* rhombohedral Ni3Se2 (R32): DFT (PBE) density of states within about 0.2 eV of the Fermi level 0.444 states/eV per atom
* InAlP₂ (indium aluminum phosphide) (P-4m2), [100] axis strained by -3.6%, remaining dimensions unchanged: DFT (PBE) calculated smallest direct gap 1.542 eV; vs measured: Al0.5In0.5P (alloy, F-43m): smallest direct gap = 2.61 eV (film, 6e+17 carriers per cm³, p-type cladding layer in laser structure, photoreflectance)
* YLuCo₆B₄ (yttrium lutetium cobalt boride) (P6/mmm): DFT (PBEsol) density 8.790 g/cm³, mean distance to the nearest neighbour 2.184 Å, lattice constant a 4.917 Å, lattice constant c 5.962 Å, mean distance from Y to its 20 nearest neighbours 2.878 Å, mean distance from Lu to its 20 nearest neighbours 2.871 Å
* GaBNP (P3m1), +3% biaxial strain in the (0001) plane: DFT (PBEsol) (remark: doubtful: the gap is so narrow that the bands may be inverted) electron effective mass 0.23 electron masses
* HfSiC2 (P3m1): PET-OMat-S (machine-learned potential) shear modulus (Hill average) 52.98 GPa, Young's modulus (Hill average) 142.8 GPa, elastic constant C11 256.7 GPa, elastic constant C12 88.38 GPa, elastic constant C13 115.8 GPa, elastic constant C33 250.6 GPa
* CaNi2Si2 (I4/mmm): DFT (PBEsol) elastic constant C33 185.5 GPa, elastic constant C44 67.74 GPa, Poisson's ratio (Hill average) 0.284, longitudinal speed of sound in a polycrystal 6.370 km/s, transverse speed of sound in a polycrystal 3.499 km/s, elastic Debye temperature 471.6 K
* zinc-blende GaP (F-43m): HSE06@PBE calculated smallest direct gap 2.789 eV; vs measured: smallest direct gap = 2.78 eV (E0 end point of the alloy series)
* Mg₈PbGe₃ (magnesium lead germanide) (Pm-3m): DFT (PBEsol) shear modulus (Hill average) 37.27 GPa, Young's modulus (Hill average) 89.28 GPa, highest zone-centre vibration of the computed cell 319.6 cm⁻¹, energy of mixing from Mg2Pb and Mg2Ge in the Fm-3m structure 16.9 meV/atom, Poisson's ratio (Hill average) 0.198, longitudinal speed of sound in a polycrystal 5.112 km/s